| formula | space group | case | functional | remark | result | experiment |
|---|---|---|---|---|---|---|
| ordered Cd0.8Hg0.2O | C2/m | - | OFR2 | doubtful: the average over energy may be far from the value at the Fermi level itself, and can even change the other way | density of states N(E) averaged over approximately EF ± 0.2 eV 0.297 states/eV per atom | - |
| Zr3GeO8 | I-42m | uniaxial [001] strain of +1.6% | HSE06 | - | average Poisson strain -0.304 % | - |
| ordered Cd0.25Mg0.75O | Pmm2 | - | HLE17 | doubtful | reciprocal of the direction-averaged inverse hole effective mass 2.547 m0 | - |
| Ta2MoO8 | Cmm2 | sheared by +6.75% between the [010] and [001] axes | SCAN | - | σ_shear 3.697 GPa | - |
| Hf2CoNi3Si4 | Cm | - | r2SCAN | - | mean atomic volume 13.2 Å^3/atom | - |
| calcite-type FeBO3 | R-3c | uniaxial [0001] strain of -2% | r2SCAN | - | unit-cell edge length a 4.644 Å; length of lattice vector c 14.16 Å; volumetric mass density 4.320 g/cm³; ⟨dNN⟩ 1.507 Å; smallest first-neighbour distance of iron 2.019 Å; largest Fe–ligand distance in the first coordination shell 2.019 Å | unstrained FeBO3 (rhombohedral calcite structure, R-3c): a = 4.626, c = 14.493 Å (single crystal); unstrained FeBO3 (trigonal, R-3c): density 4.28 g/cm³ (298 K, X-ray density) |
| Cs2ZrClBr5 | I4mm | - | PBEsol | - | G_VRH 6.16 GPa; E_VRH 15.63 GPa; c11 20.36 GPa; c12 5.20 GPa; c13 8.22 GPa | - |
| CoNi3S4 | P-43m | - | PBEsol | - | density of states N(E) averaged over approximately EF ± 0.2 eV 0.731 states/eV per atom; spin polarization around the Fermi energy 30.68 %; largest on-site spin moment 0.986 μ_B | - |
| GaAlBSb3 | Cm | - | SevenNet-0 (machine-learned potential) | - | elastic-constant Debye temperature TD 211.9 K | - |
| Ba2ZnBi2 | Ibam | - | r2SCAN | - | E_f -0.94 eV/atom | - |
| Ba2IrZnSe6 | Fm-3m | - | MACE-MPA-0 (machine-learned potential) | - | lowest optical phonon frequency at Γ (imaginary shown as negative) -75.34 cm-1 | - |
| CoPt | P4/nmm | - | PBEsol | - | density of states N(E) averaged over approximately EF ± 0.2 eV 1.012 states/eV per atom; average vF 3.721 10⁵ m/s; spin polarization around the Fermi energy -49.57 %; G_VRH 114.6 GPa; E_VRH 299.5 GPa; c11 467.3 GPa | CoPt (phase not stated): Young's modulus 196.13 GPa (tempered after quenching, partly ordered) |
| KAuSe | Cmcm | - | MS2 | doubtful: it includes the strain energy of another functional's geometry | E_f -0.68 eV/atom | - |
| Na2Ag2GeSn | P-6m2 | - | PBEsol+SOC | - | E_f -0.05 eV/atom | - |
| Cu3AsSe4 | Amm2 | - | HSE06 | - | computed bandgap energy 0.00 eV | Cu3AsSe4 (I-42m): band gap 0.88 eV (298 K) |
| WAlO4 | C2/m | +2.4% biaxial strain in the (001) plane | GLLB-SC | doubtful | reciprocal of the direction-averaged inverse hole effective mass 7.013 m0 | - |
| In5Ga2PSb6 | R3m | +1% biaxial strain in the (0001) plane | HSE06 | - | computed bandgap energy 0.00 eV | - |
| C3I3N3 | R-3c | - | r2SCAN+rVV10 | - | computed bandgap energy 2.83 eV | - |
| C18H14N2S4 | P21/c | -0.5% isotropic strain within the (100) plane | vdW-DF-C09 | - | computed bandgap energy 2.25 eV | - |
| Ag7Cu | R-3m | -2% isotropic strain within the (0001) plane | r2SCAN | - | computed bandgap energy 0.00 eV | - |
| In3GaAl2Sb5P | Cm | - | LAK | - | conduction-band effective mass 0.05 m0 | - |
| C7H3ClN2O2 | P-1 | uniaxial [010] strain of +0.8% | HSE06+D3 | - | unit-cell edge length a 7.155 Å; b 7.753 Å; length of lattice vector c 7.720 Å; volumetric mass density 1.593 g/cm³; ⟨dNN⟩ 1.222 Å; smallest first-neighbour distance of oxygen 1.221 Å | C7H3ClN2O2 (P-1): a = 7.226, b = 7.761, c = 7.797 Å (single crystal, 294 K, single-crystal X-ray diffraction, on the paper's own axes) |
| Ti3Fe2Pd | P4/mmm | - | PET-OMat-S (machine-learned potential) | - | G_VRH 60.35 GPa; E_VRH 161.7 GPa; c11 287.3 GPa; c12 88.25 GPa; c13 128.5 GPa; c33 248.6 GPa | - |
| KIrSe2 | R-3m | - | PBEsol | doubtful | static dielectric constant 12.8 | - |
| Hg4Mg3Se2Te5 | R3m | - | HSE06 | doubtful: it includes the strain energy of another functional's geometry | E_f -0.64 eV/atom | - |
| LiMg2La | Fm-3m | - | PBEsol | - | lowest optical phonon frequency at Γ (imaginary shown as negative) 169.3 cm-1 | - |
| LaScO3 | Imma | - | PBEsol | - | mean atomic volume 13.1 Å^3/atom | LaScO3 (Pnma): volume 13.31 Å³/atom (diffraction) |
| Sn3S5Te | P3m1 | - | rev-vdW-DF2 | - | E_f -0.41 eV/atom | - |
| delta-AuSn | P63/mmc | -1.5% uniaxial strain along [0001] | HSE06 | - | density of states N(E) averaged over approximately EF ± 0.2 eV 0.286 states/eV per atom; average vF 13.26 10⁵ m/s | - |
| Mg2GdPt9 | R-3m | - | PBEsol+SOC | - | computed bandgap energy 0.00 eV | - |
| TiMnFePt | Pmmm | -2.4% uniaxial strain along [001] | PBEsol | - | mean atomic volume 13.2 Å^3/atom | - |
| Ti5Te8 | C2/m | - | LAK | doubtful: it includes the strain energy of another functional's geometry | E_f -0.68 eV/atom | - |